First-principles data

| formula | symmetry | case | theory | remark | result | lab value |
|---|---|---|---|---|---|---|
| Sn$_{2}$HfSSe$_{5}$ | P3m1, trigonal | +1.5% axial strain in the [1-100] direction | DFT-LDA | - | calculated lowest direct bandgap 0.862 eV | - |
| Pb5SSe3Te | I4mm | - | HSE06 hybrid DFT | - | calculated lowest direct bandgap 0.828 eV | - |
| aluminum orthotantalate | P1, triclinic | keeping the GaTaO$_{4}$ lattice | MS2 | - | calculated lowest direct bandgap 3.245 eV | - |
| copper(I) tetracyanoborate | P-43m, cubic | (110) plane strained biaxially by +2%, remaining dimensions unchanged | HSE06 hybrid DFT | - | calculated lowest direct bandgap 4.858 eV; strain energy E$_{s}$ 4.150 meV per atom; mean in-plane stress σ$_{∥}$ (positive = tensile) 2.305 GPa | - |
| Sr$_{2}$Ca$_{2}$SbBiSe | I4mm, tetragonal | - | HSE06 hybrid DFT | - | calculated lowest direct bandgap 1.244 eV | - |
| rutile hafnium(IV) oxide | - | - | DFT-LDA | - | calculated lowest direct bandgap 3.785 eV | HfO2 (monoclinic, P21/c): smallest direct gap 5.61 eV (powder, 300 K, diffuse reflectance) |
| Pb2GeO4 | I4/mmm | - | HSE06 hybrid DFT | - | calculated lowest direct bandgap 3.386 eV; median of the energy distribution of optical transitions 7.161 eV | - |
| KMgCuSe2 | P2/c | on the lattice of KMgCuS2 | HSE06 hybrid DFT | - | calculated lowest direct bandgap 3.126 eV | - |
| C$_{4}$H$_{5}$N$_{3}$O$_{5}$ | P-1, triclinic | (001) plane strained biaxially by -3.6%, remaining dimensions unchanged | rVV10 | - | calculated lowest direct bandgap 2.436 eV | - |
| copper cyanide | P6mm, hexagonal | - | DFT (PBEsol) | - | calculated lowest direct bandgap 1.318 eV | - |
| LiYBaSSe$_{2}$ | Cmcm, orthorhombic | keeping the BaScLiSSe$_{2}$ lattice | HSE06 hybrid DFT | - | calculated lowest direct bandgap 2.508 eV | - |
| HgSnSe$_{2}$ | I-42d, tetragonal | - | DFT-LDA | - | calculated lowest direct bandgap 0.910 eV | - |
| C$_{6}$H$_{8}$Br$_{4}$Hg$_{2}$N$_{2}$ | P-1, triclinic | keeping the C$_{6}$H$_{8}$Cl$_{4}$Hg$_{2}$N$_{2}$ lattice | optB88-vdW | - | calculated lowest direct bandgap 2.431 eV | - |
| AuNaTe | P6$_{3}$/mmc, hexagonal | - | HSE06 hybrid DFT | - | calculated lowest direct bandgap 0.170 eV | - |
| Ta2MoO8 | Cmm2 | - | GW (G0W0 from PBE) | - | calculated lowest direct bandgap 2.763 eV; median of the energy distribution of optical transitions 6.827 eV | - |
| CCl$_{2}$F$_{3}$I | Cmce, orthorhombic | [001] axis strained by +2.4%, remaining dimensions unchanged | SOGGA11-X | - | calculated lowest direct bandgap 5.287 eV | - |
| Ag$_{3}$ScAs$_{2}$O$_{8}$ | C2/m, monoclinic | - | HSE06 hybrid DFT | - | calculated lowest direct bandgap 2.883 eV | - |
| ZrSnO$_{3}$ | P4mm, tetragonal | [110] axis strained by +1%, remaining dimensions unchanged | r2SCAN meta-GGA | - | calculated lowest direct bandgap 2.394 eV | - |
| strontium zirconium selenide | Pnma, orthorhombic | - | DFT-LDA | doubtful: the gap is so narrow that the bands may be crossed or inverted | calculated lowest direct bandgap 0.094 eV | - |
| Ga$_{2}$AgPSe$_{2}$ | I-4m2, tetragonal | - | TASK | - | calculated lowest direct bandgap 1.452 eV | - |
| Y$_{2}$CN$_{2}$O$_{2}$ | P-3m1, trigonal | - | PBEsol+SOC | - | calculated lowest direct bandgap 3.901 eV | - |
| cadmium pyrotantalate | C2/m, monoclinic | keeping the Ca$_{2}$Ta$_{2}$O$_{7}$ lattice | HSE06 hybrid DFT | - | calculated lowest direct bandgap 4.850 eV | - |
| lead(II) zirconate | Pbam, orthorhombic | (001) plane strained biaxially by +3%, remaining dimensions unchanged | GW (G0W0 from r2SCAN) | - | calculated lowest direct bandgap 3.713 eV | - |
| C$_{5}$H$_{4}$As$_{2}$O$_{3}$Se$_{2}$ | P-1, triclinic | under 2 GPa | vdW-DF3-opt1 | - | calculated lowest direct bandgap 1.150 eV | - |